Computed values

Q: What does DFT-PBE give for a B-on-C substitution in tetragonal CSi7 (#115) (1 of 4 replaced)?
A: The DOS near EF (about ±0.4 eV) is 0.125 states/eV per atom.

Task: estimate the DFT-PBEsol result for a (110) film of SrCaPBr (about 9 Å thick (on the ordered crystal's own axes)).
Answer: VBM depth below vacuum 3.3 eV

Q: What does SevenNet-l3i5 (machine-learned potential) give for trigonal Al3CuNi (#156)?
A: The arithmetic mean of the Voigt and Reuss shear moduli is 47.58 GPa, the Young's modulus E in the Hill approximation is 126.8 GPa, the elastic stiffness constant C11 is 191.5 GPa, the elastic stiffness constant C12 is 101.0 GPa, the elastic stiffness constant C13 is 80.18 GPa and the elastic stiffness constant C33 is 232.3 GPa.

Task: estimate the DFT-PBEsol result for orthorhombic molybdenum nickel boride (010) (9.0-Å-thick slab) (remark: doubtful: it includes the strain energy of another functional's geometry).
Answer: γ_surf 3.5 J/m2

Task: estimate the DFT-PBEsol result for monoclinic Au3CuSn4 (100) (#12) (5.4-Å-thick slab).
Answer: DOS near EF (about ±0.2 eV) 0.482 states/eV per atom

Q: What does DFT-r2SCAN give for β-As2BaZn2 (101) (7.8-Å-thick slab)?
A: The electron affinity χ is 3.7 eV.

Task: estimate the WC result for NiAs-type CuSn.
Answer: DOS near EF (about ±0.2 eV) 0.315 states/eV per atom and Fermi velocity averaged over the Fermi surface 11.91 10⁵ m/s

Q: What does DFT-r2SCAN give for trigonal AlInSb2 (11-20) (#156) (6.7-Å-thick slab)?
A: The γ_surf is 0.5 J/m2.

Task: estimate the PBE+D3(BJ) result for a 2D sheet of monoclinic Bi4S3Te3 (#12) (1L).
Answer: electron affinity χ 5.0 eV

Task: estimate the DFT-PBE result for the (001) surface of Ta3Ge4Si2 (C222) (13.4 Å film).
Answer: DOS near EF (about ±0.2 eV) 0.653 states/eV per atom

Task: estimate the DFT-PBEsol result for P substituting for Si (site 2 of 2) in Ge3Si (P3m1) (1 in 8).
Answer: ΔE_sub 0.2 eV

Task: estimate the PET-OMat-S (machine-learned potential) result for the (11-20) surface of InGa2P3 (P3m1) (3.9 Å film).
Answer: γ_surf 0.5 J/m2

Q: What does DFT-r2SCAN give for tetragonal BrCs2I (110) (#123) (15.5-Å-thick slab)?
A: The VBM depth below vacuum is 5.3 eV.

Task: estimate the PET-OMat-S (machine-learned potential) result for monoclinic Al2Ni3Sb2 (#8).
Answer: lowest ω_opt(Γ) (< 0 if imaginary) 102.2 cm⁻¹

Q: What does DFT-PBEsol give for monoclinic NbO5Ta (#10)?
A: The calculated max. energy gap near EF is 1.839 eV and the calculated HOMO-LUMO energy gap ΔEHL is 1.839 eV.

Task: estimate the PBE0 result for the (001) facet of C2/c clinoferrosilite (iron(II) metasilicate) (5.0-Å-thick slab).
Answer: VBM depth below vacuum 6.5 eV

Task: estimate the DFT-HSE06 result for a 2D sheet of monoclinic BiSbSeTe2 (#10) (1L).
Answer: electron affinity χ 4.3 eV

Experiment gives Nb2O5 (phase not stated) an electron affinity of 4.25 eV.
Task: estimate the r2SCAN+rVV10 result for the (010) surface of Nb2O5 (Pmmn) (19.3 Å film).
Answer: electron affinity χ 4.5 eV

Q: What does DFT (LDA) give for monoclinic Al3As4Ga (#8)?
A: The ΔH_mix relative to GaAs (P63mc) and AlAs (P63mc) is 2.065 meV atom⁻¹.

Q: What does DFT-PBE give for the (010) surface of Cu2GeSe3 (Cc) (17.9 Å film)?
A: The electron affinity χ is 4.7 eV.

Q: What does DFT-PBE give for a neutral vacancy on the Si sublattice in tetragonal carborundum (#119) ((001)-oriented, in-plane biaxial strain of +1%, supercell size 32 atoms)?
A: The M_tot per cell is 2 μB and the maximum spin magnetic moment on a single atom is 0.215 μB.

Experimentally, AlGaO3 (alloy, R-3c) has a band gap of 6.45 eV (film, XPS energy-loss onset).
Task: estimate the HSE06@PBE result for rhombohedral AlGaO3 (#161).
Answer: calculated bandgap 6.0 eV

Task: estimate the DFT-PBEsol result for Ru2Co3Si5 (P4/mmm).
Answer: enthalpy of formation -0.6 eV per atom

Q: What does DFT-r2SCAN give for a neutral Ge-on-Si antisite defect (site 2 of 4) in monoclinic C5Ge3Si4Sn4 (#6) (32-site supercell, all Δμ = 0 relative to the elemental phases)?
A: The energy of formation is 0.7 eV.